{"compound": "VCl3", "space_group": "R-3", "system": "sheet, 2 layers", "method": "PBE+D3(BJ)", "vacuum work function [eV]": 5.84}
{"compound": "ordered AlP₀.₂₅As₀.₂₅Sb₀.₅(010) surface", "space_group": "Cm", "system": "4.1-Å-thick slab", "method": "HSE06", "electron affinity χ [eV]": 3.44}
{"compound": "HfZrNbN3", "space_group": "P3m1", "system": "(11-20) surface, 4.8 Å film", "method": "r²SCAN", "vacuum work function [eV]": 3.47}
{"compound": "MnP-type platinum silicide(001) surface", "system": "12.0-Å-thick slab", "method": "PBE", "vacuum work function [eV]": 4.73, "lab value": "PtSi (Pnma): work function 5.4 eV (300 K)"}
{"compound": "willemite-II Si3N4", "space_group": "I-43d", "system": "neutral Si vacancy, 28-atom cell, Si-rich", "method": "PBEsol", "formation enthalpy [eV]": 10.82}
{"compound": "FeB-type titanium monoboride(010) surface", "system": "4.6-Å-thick slab", "method": "PBEsol", "N(E) within ~0.2 eV of E_F [states/eV per atom]": 0.880}
{"compound": "bcc iron(111) surface", "system": "7.2-Å-thick slab", "method": "PBEsol", "E_surf [J/m^2]": 3.21, "lab value": "Fe (Im-3m): mean surface energy 2 J/m²"}
{"compound": "TiO2", "space_group": "P3221", "method": "MACE-MPA-0 (machine-learned potential)", "average volume per atom [Å^3/atom]": 19.7, "lab value": "TiO2 (P42/mnm): volume 10.39 Å³/atom (diffraction)"}
{"compound": "magnesium sulfide", "space_group": "P6₃mc", "system": "indium substituting for magnesium (In_Mg) (site 1 of 2), 1 out of 16", "method": "B3LYP", "calculated largest eigenvalue gap in the neighborhood of the Fermi level [eV]": 2.803, "calculated HOMO-LUMO gap [eV]": 0.000}
{"compound": "ScVSi₂S₂", "space_group": "P4mm", "system": "titanium substituting for vanadium (Ti_V), 1 out of 4", "method": "PET-OMat-S (machine-learned potential)", "energy of substitution [eV]": -1.34}
{"compound": "PdAuSn₈ intermetallic", "space_group": "C222", "method": "PET-MAD-S 1.6 (machine-learned potential)", "K_0 [GPa]": 54}
{"compound": "cubic perovskite calcium titanate", "method": "PBEsol+U", "average volume per atom [Å^3/atom]": 11.6, "lab value": "CaTiO3 (Pnma): volume 11.18 Å³/atom (diffraction)"}